Formula  Symmetry  Case  Theory  Mean atomic volume [Å³ per atom]  experiment
γ''-NbNi3  -  -  GGA-PBE  12.4  volume = 12.14 Å³/atom (diffraction)
alpha-mercuric sulfide  -  -2% equibiaxial strain in (0001)  PET-OMat-S+D3(BJ) (machine-learned potential)  23.1  unstrained HgS (P3221): volume = 23.55 Å³/atom (diffraction)
boron phosphide  P63/mmc, #194  -  PET-OMat-S (machine-learned potential)  10.4  BP (F-43m): volume = 11.77 Å³/atom (diffraction)
Ni3AgAl4  Cmmm, #65  +0.75% equibiaxial strain in (001)  CHGNet 0.3.0 (machine-learned potential)  13.2  -